ScRu2BP in Cmcm, on the lattice of YRu2BP; HISS; theoretical band gap 0.0 eV
Ti3In2 in R-3m; PBEsol; formation energy -0.1 eV/atom
triclinic CuWO4; r²SCAN; lattice constant a 4.691 Å; lattice constant b 4.896 Å; lattice constant c 5.875 Å; density 7.743 g/cm³; mean distance to the nearest neighbour 1.854 Å; shortest distance from W to its first shell of neighbours 1.787 Å; vs measured: a = 4.709, b = 5.845, c = 4.884 Å (triclinic cuproscheelite, powder x-ray diffraction, on the paper's own axes), density 7.5 g/cm³ (298 K)
MgCd7SeTe7 in Pmm2; HSE06; density 5.402 g/cm³; mean distance to the nearest neighbour 2.790 Å; lattice constant a 4.596 Å; lattice constant b 9.199 Å; lattice constant c 12.97 Å; mean distance from the Mg site to its 4 nearest neighbours 2.735 Å
Co2FeGa in Fm-3m; HSEsol; volume 11 Å³/atom; vs measured: volume 11.80 Å³/atom (diffraction)
TaNbW6S12Se4 in Imm2; rVV10; density of states within about 0.4 eV of the Fermi level 0.224 states/eV per atom
Cu2SnSb in Pmc21, fixed Au2SnSb cell; r²SCAN; theoretical band gap 0.0 eV
RbErS2 in R-3m, [1-100] axis strained uniaxially by -1%; PBEsol; lattice constant c 22.54 Å; density 5.029 g/cm³; mean distance to the nearest neighbour 2.857 Å; shortest distance from Rb to its first shell of neighbours 3.276 Å; longest distance from Rb to its first shell of neighbours 3.283 Å; mean transverse strain 0.362 %; vs measured: unstrained RbErS2 (R-3m): a = 4.026, c = 22.802 Å
Ni4AgAl5 in P4/mmm; PBEsol (remark: doubtful); density of states within about 0.2 eV of the Fermi level 0.371 states/eV per atom
HfPdNi2Si4 in Pm, [001] axis strained uniaxially by -2.4%; LDA; density of states within about 0.2 eV of the Fermi level 0.399 states/eV per atom
MgCdS2 in P4/mmm; r2SCAN0; volume 19 Å³/atom
Rb2TeSeS4 in P1; r2SCAN+D3(BJ)-ATM (remark: doubtful); hole mass (harmonic mean over directions) 1.430 m_e
Ru4NiGe5 in C2/m; PBEsol; lowest optical phonon at the zone centre (negative if imaginary) 86.63 cm⁻¹
TlRbLi2Te2 in P4mm; r²SCAN; lowest optical phonon at the zone centre (negative if imaginary) 31.46 cm⁻¹
YRu2Cd3 in P6/mmm, at 15 GPa; PBEsol+DMFT; largest lasting moment of a d shell in the paramagnet 0.217 μB; largest instantaneous moment of a d shell 1.456 μB; mass enhancement of the quasiparticles 1.207
TiNi2Ga in P4/mmm, +0.8% biaxial strain in the (001) plane; r²SCAN; volume 13 Å³/atom; vs measured: unstrained TiNi2Ga (Fm-3m): volume 12.71 Å³/atom (diffraction)
C6H8Cl2N2Pd in P2/c, (010) biaxial strain, ε = -1%; r2SCAN+rVV10; longest distance from N to its first shell of neighbours 1.029 Å
Hf4SnS8Te2 in P3m1; PBEsol (remark: doubtful: it includes the strain energy of another functional's geometry); formation energy -1.3 eV/atom
Hf3VCo2Ge3 in Amm2; SevenNet-0 (machine-learned potential); formation energy -0.6 eV/atom
DyAgCu4 in F-43m, +1% biaxial strain in the (111) plane; PBEsol (remark: doubtful); density of states within about 0.2 eV of the Fermi level 1.461 states/eV per atom; spin polarisation near the Fermi level -61.31 %
Sn5Te6 in R-3m; SCAN; density of states within about 0.4 eV of the Fermi level 0.430 states/eV per atom
PtNi in R-3m, spins ferromagnetic; BEEF-vdW (remark: doubtful: it includes the strain energy of another functional's geometry); formation energy 0.0 eV/atom; vs measured: PtNi (P4/mmm): formation enthalpy -19 kJ/mol, or -0.096 eV/atom (298 K, calorimetry)
LuCuO2 in P63/mmc; r²SCAN; bulk modulus 139 GPa
CTi2 in P-3m1, fixed CV2 cell; r2SCAN+rVV10; density of states within about 0.2 eV of the Fermi level 0.539 states/eV per atom; mean Fermi velocity 3.211 10⁵ m/s